With rVV10, we obtain for HfTiSnS6 [No. 146] a volume of 22.2 Å³/atom.

With rVV10, we obtain for MnS$_6$F$_2$ [C2/m] (remark: not the ground state) a volume of 19.0 Å³/atom.

With r2SCAN, we obtain for Ni$_3$Ti$_2$Sc [P4/mmm] a volume of 14.2 Å³/atom.

Calculations on LiFe2P2 [Fmmm] with r2SCAN yield a volume of 12.5 Å³/atom.

With r2SCAN+D3(BJ), we obtain for Zr$_3$Sc$_6$S$_2$O [C2/m] a volume of 20.0 Å³/atom.

With r2SCAN, we obtain for Mg$_2$Pb$_2$SnSe$_2$Te$_3$ [Imm2] a volume of 29.0 Å³/atom.

Calculations on ordered FrBr$_{0.4}$I$_{0.6}$ [C2/m] with PET-MAD-S 1.6+D3(BJ) (machine-learned potential) yield a volume of 55.0 Å³/atom.

With PBEsol, we obtain for Cd2Zn2STe3 [Cm] a volume of 28.7 Å³/atom.

With PBEsol, we obtain for Mg6SeSTe4 [No. 8] (remark: doubtful: it relaxed to a cell whose proportions differ from the given one's by over 8%) a volume of 30.0 Å³/atom.

With r2SCAN, we obtain for ilmenite-type calcium metastannate a volume of 13.5 Å³/atom. Experiment gives CaSnO3 (R-3) a volume of 13.29 Å³/atom (diffraction).

With PET-OMat-S (machine-learned potential), we obtain for ordered LaNiAs$_{0.5}$P$_{0.5}$ [P-6m2] a volume of 19.9 Å³/atom.

Calculations on Ni$_2$RuW$_2$Si$_4$ [P3m1] with PBEsol yield a volume of 14.6 Å³/atom.

Calculations on Fe6GaGe [Amm2] with PBEsol yield a volume of 11.7 Å³/atom.

Calculations on Tl$_6$Ni [P4/mmm] with MACE-MPA-0 (machine-learned potential) yield a volume of 27.8 Å³/atom.

With PET-OMAD-S+D3(BJ) (machine-learned potential), we obtain for stannic sulfide [R-3m] (remark: doubtful: it relaxed to a cell whose proportions differ from the given one's by over 8%) a volume of 21.1 Å³/atom.

Calculations on hafnium germanate [P4/nbm] with LDA yield a volume of 9.9 Å³/atom. Measurements on HfGeO4 (I41/a) find a volume of 10.34 Å³/atom (diffraction).

Calculations on InYSe$_2$ [R-3m] with PET-OMAD-S (machine-learned potential) yield a volume of 27.2 Å³/atom.

Calculations on Na4Al3GaP4H4 [Cm] with r2SCAN yield a volume of 17.2 Å³/atom.

With PET-OMAD-S (machine-learned potential), we obtain for ordered Mo$_{0.5}$W$_{1.5}$Ru$_5$Cu [Imm2] a volume of 13.6 Å³/atom.

Calculations on Ga$_6$Au$_6$NiCo$_2$ [R3] with PET-OMat-S (machine-learned potential) yield a volume of 17.2 Å³/atom.

Calculations on ordered LiBa$_{0.5}$Ca$_{0.5}$P [C2/m] with r2SCAN yield a volume of 22.2 Å³/atom.

Calculations on Al$_2$ScSi$_2$ [P-3m1] with r2SCAN yield a volume of 18.4 Å³/atom.

With r2SCAN, we obtain for thorium titanate [C2/m] a volume of 12.9 Å³/atom. When it is measured, the volume is 12.84 Å³/atom (diffraction).

With PET-OMat-S (machine-learned potential), we obtain for PtZnCaGe$_2$ [I-4m2] a volume of 19.2 Å³/atom.

With r2SCAN, we obtain for ZnNiCoZr [I-4m2] a volume of 13.6 Å³/atom.

With mBEEF, we obtain for KLiNb2O6 [R3] (remark: doubtful) a volume of 12.9 Å³/atom.

Calculations on MnLiNaI$_2$Br$_2$ [C2] with PBEsol yield a volume of 32.2 Å³/atom.

Calculations on ZnRh$_4$Hf$_5$ [P4/mmm] with r2SCAN yield a volume of 17.3 Å³/atom.

With PBEsol, we obtain for Rb2KP [No. 63] a volume of 37.3 Å³/atom.

With r2SCAN, we obtain for Al$_2$PtCo [P4/mmm] a volume of 12.9 Å³/atom.

With PBEsol, we obtain for Nb$_2$MnGe [Ama2] a volume of 14.8 Å³/atom.

Calculations on Ni$_3$V$_2$ [Cmcm] with MEAM (force field) yield a volume of 12.5 Å³/atom.